Calculations on monoclinic Ir$_2$SnPb$_7$ (#8) with DFT (r2SCAN) yield a volume per atom of 26.4 Å³/atom.
With DFT (PBEsol), we obtain for orthorhombic MoOs$_3$ (#59) ((100) plane strained biaxially by -0.75%) a volume per atom of 14.1 Å³/atom.
Calculations on monoclinic HfTi$_2$Zn$_2$Al$_2$ (#10) with SevenNet-0 (machine-learned potential) yield a volume per atom of 16.6 Å³/atom.
Measurements on V3Pt (Pm-3m) find a volume of 15.04 Å³/atom (diffraction). Calculations on cubic V$_3$Pt (#221) with DFT (PBEsol) yield a volume per atom of 13.6 Å³/atom.
Calculations on C6H12AgN2O8 (P-1) (+2.4% biaxial strain in the (001) plane) with r²SCAN+D3(BJ) yield a volume per atom of 9.2 Å³/atom.
Calculations on tetragonal SrNbNO$_2$ (#123) with DFT (r2SCAN) yield a volume per atom of 13.2 Å³/atom.
With DFT (r2SCAN), we obtain for orthorhombic YCrO$_3$ (yttrium orthochromite) (#62) (uniaxial strain ε = +1.6% along [100]) (remark: not the ground state) a volume per atom of 11.0 Å³/atom.
With DFT (PBEsol), we obtain for tetragonal Ba$_4$PBiO (#107) a volume per atom of 33.7 Å³/atom.
With DFT (r2SCAN), we obtain for monoclinic ordered Sr$_2$CaSn$_{0.5}$Ge$_{0.5}$S$_4$ (#12) a volume per atom of 25.3 Å³/atom.
In experiments on Li2SrNb2O7 (I4/mmm), the volume is 11.76 Å³/atom (diffraction). Calculations on Ruddlesden–Popper Li$_2$SrNb$_2$O$_7$ (#139) with DFT (PBEsol) yield a volume per atom of 11.7 Å³/atom.
With DFT (r2SCAN), we obtain for rhombohedral Ti$_3$Nb$_3$Pd$_2$ (#155) a volume per atom of 16.6 Å³/atom.
Calculations on rhombohedral Hg$_7$S$_2$Te$_5$ (#160) (pressure: 1 GPa) with DFT (PBEsol) yield a volume per atom of 31.2 Å³/atom.
With SevenNet-l3i5 (machine-learned potential), we obtain for monoclinic Mg$_4$Bi$_3$SbO$_{14}$ (#12) a volume per atom of 12.8 Å³/atom.
With SevenNet-l3i5 (machine-learned potential), we obtain for tetragonal Mn2RuInN (P4/mmm, no. 123) a volume per atom of 13.1 Å³/atom.
Calculations on hexagonal Pd$_5$AuSn$_3$ (#193) (pressure: 2.5 GPa) with vdW-DF2 yield a volume per atom of 19.3 Å³/atom.
Calculations on orthorhombic NiCuAl$_2$ (#44) ((001) plane strained biaxially by +2%) with PET-OMat-S (machine-learned potential) yield a volume per atom of 13.3 Å³/atom.